DFT results

| Formula | Symmetry | Case | Functional | Hole mass (harmonic mean over directions) [m_e] | Energy relative to the unstrained cell [meV/atom] | Mean in-plane stress, positive in tension [GPa] | measured |
|---|---|---|---|---|---|---|---|
| wurtzite ZnS | P6_3mc, no. 186 | -3% biaxial strain in the (0001) plane, other dimensions held | PBEsol+D3 | 0.441 | 24.32 | -6.921 | unstrained ZnS (P63mc): hole mass 0.49 m_e (in the basal plane, top) |